DFT results

RPBE predicts that B1 indium nitride (-1.5% equibiaxial strain in (001)) (remark: without LO-TO splitting) has a maximum zone-center phonon frequency (no LO-TO splitting) of 284 cm-1. Experimentally, InN (F-43m) has a highest zone-centre phonon of 457 cm⁻¹ (film, Raman scattering).
revPBE gives zinc-blende gallium arsenide in F-43m, cubic (uniaxial [111] strain of -4.5%) (remark: without LO-TO splitting) a maximum zone-center phonon frequency (no LO-TO splitting) of 269 cm-1. Experimentally, unstrained GaAs (F-43m) has a highest zone-centre phonon of 269 cm⁻¹ (far-infrared ellipsometry).
PET-MAD-S 1.6+D3(BJ) (machine-learned potential) gives InTe (indium monotelluride) in P63/mmc, hexagonal (with the lattice vectors of InSe) (remark: without LO-TO splitting) a maximum zone-center phonon frequency (no LO-TO splitting) of 246 cm-1.
PBEsol predicts that BeZnSe2 in P3m1 (+4.5% shear strain between [1-100] and [0001]) (remark: without LO-TO splitting) has a maximum zone-center phonon frequency (no LO-TO splitting) of 506 cm-1.
PBEsol gives Tl2RbBiI6 in Fm-3m (remark: without LO-TO splitting) a maximum zone-center phonon frequency (no LO-TO splitting) of 134 cm-1.
CHGNet 0.3.0 (machine-learned potential) predicts that a sheet of SnGeSe2 (+1.6% uniaxial strain in its plane, at right angles to a shortest lattice vector) (remark: without LO-TO splitting) has a maximum zone-center phonon frequency (no LO-TO splitting) of 175 cm-1.
PET-OMAD-S (machine-learned potential) predicts that BaGa2 in P4/nmm, tetragonal (remark: without LO-TO splitting) has a maximum zone-center phonon frequency (no LO-TO splitting) of 167 cm-1.
PET-OMAD-S+D3(BJ) (machine-learned potential) gives rutile titanium dioxide (+1.8% [110]/[001] shear strain) (remark: without LO-TO splitting) a maximum zone-center phonon frequency (no LO-TO splitting) of 800 cm-1. Measurements on unstrained TiO2 (rutile, P42/mnm) find a highest zone-centre phonon of 826 cm⁻¹ (Raman-active B2g mode).